Simulation summary

A neutral zinc self-interstitial (Zn<sub>i</sub>) in ZnSiN<sub>2</sub> (space group P3m1, no. 156) (36-atom host supercell, chemical potentials taken from the elemental phases) was studied in PBE, where its E<sub>form</sub> equals 5.40 eV.

A sheet of NiBr2 (space group R-3m) (3 layers) was studied in r²SCAN+rVV10, where its average nearest-neighbour interatomic distance equals 2.536 Å, its thickness between the outermost atoms equals 15.09 Å and its avg. interlayer spacing equals 6.125 Å.

Within PBE, a (010) slab of Zn<sub>5</sub>SSe<sub>3</sub>Te (space group Imm2, no. 44) (film thickness 8.0 Å) is found to have a conduction band minimum below the vacuum level of 3.29 eV.

Within PBE, HfTiO4 (space group P2/c) is found to have an E<sub>f</sub> of -3.29 eV/atom. Experiment gives HfTiO4 (orthorhombic alpha-PbO2 type, disordered, Pbcn) a formation enthalpy of -2034 kJ/mol, or -3.513 eV/atom (powder, 298 K, oxide-melt solution calorimetry with tabulated oxide enthalpies).

Within PBE, a 2D form of Zr<sub>2</sub>TiSe<sub>6</sub> is found to have an IP of 5.41 eV.

Within r2SCAN, a (11-20) slab of In<sub>2</sub>Ga<sub>2</sub>AlP<sub>5</sub> (space group R3m, no. 160) (film thickness 7.9 Å) is found to have an average nearest-neighbour interatomic distance of 2.388 Å, a slab thickness between the outermost nuclei of 6.877 Å and a separation of the closest pair of atoms of 2.311 Å.

Within LDA, a neutral N vacancy (site 8 of 8) in GeSi5N8 (space group Pm) (28-atom cell, from the pure elements) is found to have an E<sub>form</sub> of 5.90 eV.

Within LDA, a 2D form of B<sub>2</sub>CTe (space group R3m, no. 160) (1 monolayer) (remark: doubtful) is found to have a workfunction of 3.08 eV.

TaTiSi<sub>2</sub> (space group Cmmm, no. 65) was studied in PBEsol (remark: doubtful: it includes the strain energy of another functional's geometry), where its E<sub>f</sub> equals -0.44 eV/atom.

Within r²SCAN+rVV10, a 2D form of BN (space group P-6m2, no. 187) (3-layer stack) is found to have a conduction-band effective mass of 0.50 mₑ.

ZrMoP (space group P-62m, no. 189) was studied in PBEsol, where its cell volume per atom equals 15.6 A^3/atom.

The (110) surface of AlN (space group Fm-3m) (17.2 Å film) was studied in PBEsol, where its IP equals 4.59 eV. Measurements on AlN (P63mc) find an ionisation energy of 9.5 eV (air-exposed epitaxial film, unchanged after sputter and anneal, synchrotron ARUPS).